Simulation summary

With PET-OMat-S (machine-learned potential), we obtain for LaNiRhSn2 (P4/nmm) a polycrystalline shear modulus in the Voigt-Reuss-Hill approximation of 35.63 GPa, an E_VRH of 95.32 GPa, a C11 of 144.5 GPa, a C12 of 63.34 GPa, a C13 of 83.61 GPa and a C33 of 132.1 GPa.
Calculations on Cd3Zn3Te2S2Se2 (Cm) with Stillinger-Weber (force field) yield a polycrystalline shear modulus in the Voigt-Reuss-Hill approximation of 30.88 GPa, an E_VRH of 79.79 GPa, a maximum phonon frequency at Γ (simulation cell) of 417.8 cm^-1, a mixing enthalpy with respect to Cm Cd3Zn3S4Se2 and Cm Cd3Zn3Te4Se2 of 19.72 meV per atom, a Voigt-Reuss-Hill Poisson ratio ν_VRH of 0.292 and a longitudinal sound speed in the polycrystalline material of 4.421 km s⁻¹.
With SevenNet-l3i5 (machine-learned potential), we obtain for Co21NiPt2 (Immm) a polycrystalline shear modulus in the Voigt-Reuss-Hill approximation of 79.48 GPa, an E_VRH of 205.8 GPa, a maximum phonon frequency at Γ (simulation cell) of 276.7 cm^-1, a mixing enthalpy with respect to Fm-3m Co7Pt and Fm-3m Co7Ni of -3.444 meV per atom, a Voigt-Reuss-Hill Poisson ratio ν_VRH of 0.295 and a longitudinal sound speed in the polycrystalline material of 5.153 km s⁻¹.
Calculations on ordered CdS0.75Se0.25 (Pmmm) with r2SCAN yield a polycrystalline shear modulus in the Voigt-Reuss-Hill approximation of 37.46 GPa, an E_VRH of 97.17 GPa, a Voigt-Reuss-Hill Poisson ratio ν_VRH of 0.297, a longitudinal sound speed in the polycrystalline material of 4.585 km s⁻¹, a polycrystalline transverse sound velocity of 2.464 km s⁻¹ and a Debye temperature derived from elastic moduli of 296.8 K.
With MACE-MPA-0 (machine-learned potential), we obtain for ZrW2Cr3N6 (P312) a polycrystalline shear modulus in the Voigt-Reuss-Hill approximation of 127.0 GPa, an E_VRH of 334.7 GPa, a C11 of 436.1 GPa, a C12 of 185.0 GPa, a C13 of 235.6 GPa and a C33 of 626.0 GPa.
With PET-OMat-S (machine-learned potential), we obtain for BaSrPdAg (C2) a polycrystalline shear modulus in the Voigt-Reuss-Hill approximation of 13.77 GPa, an E_VRH of 35.29 GPa, a Voigt-Reuss-Hill Poisson ratio ν_VRH of 0.281, a longitudinal sound speed in the polycrystalline material of 2.822 km s⁻¹, a polycrystalline transverse sound velocity of 1.557 km s⁻¹ and a Debye temperature derived from elastic moduli of 162.6 K.
With PET-OMAD-S (machine-learned potential), we obtain for CaSc2In3 (P4/mmm) a polycrystalline shear modulus in the Voigt-Reuss-Hill approximation of 18.99 GPa, an E_VRH of 51.07 GPa, a C11 of 59.10 GPa, a C12 of 49.74 GPa, a C13 of 53.91 GPa and a C33 of 62.56 GPa.
With PET-MAD-S 1.6+D3(BJ) (machine-learned potential), we obtain for Br2ICl (C2/m) a polycrystalline shear modulus in the Voigt-Reuss-Hill approximation of 5.49 GPa, an E_VRH of 14.11 GPa, a maximum phonon frequency at Γ (simulation cell) of 269.2 cm^-1, a mixing enthalpy with respect to Cmcm BrCl and Cmcm BrI of -27.98 meV per atom and a Voigt-Reuss-Hill Poisson ratio ν_VRH of 0.285.
With PET-MAD-S 1.6 (machine-learned potential), we obtain for Ca2Zn3 (Immm) a polycrystalline shear modulus in the Voigt-Reuss-Hill approximation of 22.66 GPa, an E_VRH of 57.55 GPa and a Voigt-Reuss-Hill Poisson ratio ν_VRH of 0.270.
With MACE-MPA-0 (machine-learned potential), we obtain for ordered FeSi0.5Ge0.5 (P4/mmm) a polycrystalline shear modulus in the Voigt-Reuss-Hill approximation of 111.2 GPa, an E_VRH of 294.0 GPa, a mixing enthalpy with respect to Pm-3m FeSi and Pm-3m FeGe of 35.54 meV per atom, a Voigt-Reuss-Hill Poisson ratio ν_VRH of 0.322, a longitudinal sound speed in the polycrystalline material of 7.247 km s⁻¹ and a polycrystalline transverse sound velocity of 3.713 km s⁻¹.
As measured, Ni2SiO4 (Fd-3m) has a shear modulus of 106 GPa (spinel, single crystal, 298 K), a C11 of 366 GPa (spinel, single crystal, 298 K), a C12 of 155 GPa (single crystal, 293 K, Brillouin spectroscopy) and a C44 of 106 GPa (single crystal, 293 K, Brillouin spectroscopy). As measured, Ni2SiO4 (Pnma) has an ordered moment of 2.03 μB (for Ni, 2 K, neutron powder diffraction). With r2SCAN, we obtain for nickel orthosilicate spinel a polycrystalline shear modulus in the Voigt-Reuss-Hill approximation of 107.4 GPa, an E_VRH of 278.4 GPa, a C11 of 378.4 GPa, a C12 of 152.5 GPa, a C44 of 103.8 GPa and a maximum site-projected spin moment of 1.664 μ_B.
Experimentally, YVO4 (I41/amd) has a Young's modulus of 133 GPa, a C11 of 244.5 GPa (zircon, 300 K, ultrasonic), a C12 of 48.9 GPa, a C13 of 81.2 GPa and a C33 of 313.7 GPa (zircon, 300 K, ultrasonic). With HSE06, we obtain for YVO4 (I41/amd) a polycrystalline shear modulus in the Voigt-Reuss-Hill approximation of 53.60 GPa, an E_VRH of 142.3 GPa, a C11 of 245.2 GPa, a C12 of 47.57 GPa, a C13 of 87.90 GPa and a C33 of 323.2 GPa.
With SOGGA11, we obtain for Sr2GaSiN (P2_1/m) a polycrystalline shear modulus in the Voigt-Reuss-Hill approximation of 30.16 GPa, an E_VRH of 73.25 GPa, a maximum phonon frequency at Γ (simulation cell) of 594.0 cm^-1, a Voigt-Reuss-Hill Poisson ratio ν_VRH of 0.214, a longitudinal sound speed in the polycrystalline material of 4.617 km s⁻¹ and a polycrystalline transverse sound velocity of 2.784 km s⁻¹.
Calculations on Sr2CaRuO6 (Fm-3m) with SevenNet-0 (machine-learned potential) (remark: not the ground state) yield a polycrystalline shear modulus in the Voigt-Reuss-Hill approximation of 18.45 GPa, an E_VRH of 52.52 GPa, a C11 of 210.5 GPa, a C12 of 66.68 GPa, a C44 of 3.68 GPa and a maximum phonon frequency at Γ (simulation cell) of 754.0 cm^-1.
With SevenNet-0 (machine-learned potential), we obtain for Sc3Co2Pd (P4/mmm) a polycrystalline shear modulus in the Voigt-Reuss-Hill approximation of 25.40 GPa, an E_VRH of 71.59 GPa, a C11 of 161.0 GPa, a C12 of 114.7 GPa, a C13 of 119.5 GPa and a C33 of 155.7 GPa.
Calculations on half-Heusler HfIrAs with PBEsol yield a polycrystalline shear modulus in the Voigt-Reuss-Hill approximation of 63.66 GPa, an E_VRH of 170.7 GPa, a C11 of 246.9 GPa, a C12 of 144.6 GPa, a C44 of 73.69 GPa and a Voigt-Reuss-Hill Poisson ratio ν_VRH of 0.341.
With SevenNet-l3i5 (machine-learned potential), we obtain for In5As2Sb3 (Cm) a polycrystalline shear modulus in the Voigt-Reuss-Hill approximation of 15.19 GPa, an E_VRH of 40.54 GPa, a Voigt-Reuss-Hill Poisson ratio ν_VRH of 0.334, a Vickers hardness HV from an empirical formula of 2.294 GPa, a longitudinal sound speed in the polycrystalline material of 3.370 km s⁻¹ and a polycrystalline transverse sound velocity of 1.682 km s⁻¹.
With HSE06, we obtain for K2TeI2Br2 (Fmmm) a polycrystalline shear modulus in the Voigt-Reuss-Hill approximation of 4.18 GPa, an E_VRH of 10.84 GPa, a mixing enthalpy with respect to I4/mmm K2TeI4 and I4/mmm K2TeBr4 of -1.450 meV per atom, a Voigt-Reuss-Hill Poisson ratio ν_VRH of 0.297, a longitudinal sound speed in the polycrystalline material of 2.009 km s⁻¹ and a polycrystalline transverse sound velocity of 1.080 km s⁻¹.
Calculations on HfAuIn (Cmcm) with PET-OMAD-S (machine-learned potential) yield a polycrystalline shear modulus in the Voigt-Reuss-Hill approximation of 25.27 GPa, an E_VRH of 69.40 GPa, a Voigt-Reuss-Hill Poisson ratio ν_VRH of 0.373, a longitudinal sound speed in the polycrystalline material of 3.115 km s⁻¹, a polycrystalline transverse sound velocity of 1.401 km s⁻¹ and a Debye temperature derived from elastic moduli of 170.3 K.
Calculations on Pd3Pt3Pb14 (R3m) with PET-OMAD-S (machine-learned potential) yield a polycrystalline shear modulus in the Voigt-Reuss-Hill approximation of 12.07 GPa, an E_VRH of 34.15 GPa, a maximum phonon frequency at Γ (simulation cell) of 126.4 cm^-1, a Voigt-Reuss-Hill Poisson ratio ν_VRH of 0.415, a longitudinal sound speed in the polycrystalline material of 2.554 km s⁻¹ and a polycrystalline transverse sound velocity of 0.972 km s⁻¹.
Calculations on Sc4Ni3PtPd4Zn2Cd2 (Fmm2) with MACE-MPA-0 (machine-learned potential) yield a polycrystalline shear modulus in the Voigt-Reuss-Hill approximation of 29.96 GPa, an E_VRH of 82.54 GPa, a maximum phonon frequency at Γ (simulation cell) of 236.5 cm^-1, a mixing enthalpy with respect to P-4m2 Sc2Pt2Pd2ZnCd and P-4m2 Sc2Ni2Pd2ZnCd of 3.903 meV per atom, a Voigt-Reuss-Hill Poisson ratio ν_VRH of 0.378 and a longitudinal sound speed in the polycrystalline material of 4.221 km s⁻¹.
With PET-MAD-S 1.6 (machine-learned potential), we obtain for NaLiRaSnSe4 (I-4) a polycrystalline shear modulus in the Voigt-Reuss-Hill approximation of 13.84 GPa, an E_VRH of 35.90 GPa, a maximum phonon frequency at Γ (simulation cell) of 305.6 cm^-1, a mixing enthalpy with respect to I-42m Li2RaSnSe4 and I-42m Na2RaSnSe4 of -8.523 meV per atom, a Voigt-Reuss-Hill Poisson ratio ν_VRH of 0.297 and a longitudinal sound speed in the polycrystalline material of 3.162 km s⁻¹.
Calculations on MgZrRhIn (F-43m) with PET-MAD-S 1.6 (machine-learned potential) yield a polycrystalline shear modulus in the Voigt-Reuss-Hill approximation of 39.84 GPa, an E_VRH of 107.3 GPa, a C11 of 142.1 GPa, a C12 of 103.1 GPa, a C44 of 63.99 GPa and a Voigt-Reuss-Hill Poisson ratio ν_VRH of 0.346.
Calculations on ordered Sr0.75Ca0.25S (Cmmm) with r2SCAN yield a polycrystalline shear modulus in the Voigt-Reuss-Hill approximation of 36.57 GPa, an E_VRH of 89.60 GPa, a Voigt-Reuss-Hill Poisson ratio ν_VRH of 0.225, a longitudinal sound speed in the polycrystalline material of 5.529 km s⁻¹, a polycrystalline transverse sound velocity of 3.294 km s⁻¹ and a Debye temperature derived from elastic moduli of 363.9 K.
Calculations on ordered Mg0.5Zn0.5Hf2O5 (Amm2) with MACE-MPA-0 (machine-learned potential) yield a polycrystalline shear modulus in the Voigt-Reuss-Hill approximation of 57.50 GPa, an E_VRH of 150.9 GPa, a maximum phonon frequency at Γ (simulation cell) of 665.4 cm^-1, a mixing enthalpy with respect to Cmcm MgHf2O5 and Cmcm ZnHf2O5 of -0.484 meV per atom, a Voigt-Reuss-Hill Poisson ratio ν_VRH of 0.312 and a longitudinal sound speed in the polycrystalline material of 5.361 km s⁻¹.
With MACE-MPA-0 (machine-learned potential), we obtain for TiTa6Nb2 (P-3m1) a polycrystalline shear modulus in the Voigt-Reuss-Hill approximation of 24.89 GPa, an E_VRH of 71.22 GPa, a C11 of 203.0 GPa, a C12 of 156.2 GPa, a C13 of 156.7 GPa and a C33 of 200.5 GPa.
With PET-OMat-S+D3(BJ) (machine-learned potential), we obtain for GaAlS2Se (Cm) a polycrystalline shear modulus in the Voigt-Reuss-Hill approximation of 23.06 GPa, an E_VRH of 56.74 GPa, a Voigt-Reuss-Hill Poisson ratio ν_VRH of 0.230, a longitudinal sound speed in the polycrystalline material of 4.294 km s⁻¹, a polycrystalline transverse sound velocity of 2.543 km s⁻¹ and a Debye temperature derived from elastic moduli of 297.8 K.
With PET-OMAD-S (machine-learned potential), we obtain for Lu3ScCS3 (Amm2) a polycrystalline shear modulus in the Voigt-Reuss-Hill approximation of 59.16 GPa, an E_VRH of 148.4 GPa, a maximum phonon frequency at Γ (simulation cell) of 464.6 cm^-1, a mixing enthalpy with respect to Cmmm Sc4CS3 and Cmmm Lu4CS3 of 16.39 meV per atom, a Voigt-Reuss-Hill Poisson ratio ν_VRH of 0.255 and a longitudinal sound speed in the polycrystalline material of 4.720 km s⁻¹.
Calculations on TaPdZn2 (P4/mmm) with SevenNet-0 (machine-learned potential) (remark: doubtful: it relaxed to a cell whose proportions differ from the given one's by over 8%) yield a polycrystalline shear modulus in the Voigt-Reuss-Hill approximation of 32.93 GPa, an E_VRH of 92.74 GPa, a C11 of 189.9 GPa, a C12 of 148.4 GPa, a C13 of 161.5 GPa and a C33 of 200.1 GPa.
With MACE-MPA-0 (machine-learned potential), we obtain for MgPb2Sn2S5 (R3m) a polycrystalline shear modulus in the Voigt-Reuss-Hill approximation of 22.85 GPa, an E_VRH of 60.15 GPa, a C11 of 77.25 GPa, a C12 of 37.08 GPa, a C13 of 44.93 GPa and a C33 of 85.20 GPa.
Calculations on Cu4Ni2InSn (Imma) with PET-OMat-S (machine-learned potential) yield a polycrystalline shear modulus in the Voigt-Reuss-Hill approximation of 37.25 GPa, an E_VRH of 101.8 GPa, a maximum phonon frequency at Γ (simulation cell) of 228.6 cm^-1, a Voigt-Reuss-Hill Poisson ratio ν_VRH of 0.366, a longitudinal sound speed in the polycrystalline material of 4.409 km s⁻¹ and a polycrystalline transverse sound velocity of 2.026 km s⁻¹.
Calculations on In2Ga2N3As (P3m1) with SevenNet-0 (machine-learned potential) yield a polycrystalline shear modulus in the Voigt-Reuss-Hill approximation of 27.47 GPa, an E_VRH of 73.79 GPa, a C11 of 110.5 GPa, a C12 of 55.41 GPa, a C13 of 59.56 GPa and a C33 of 140.5 GPa.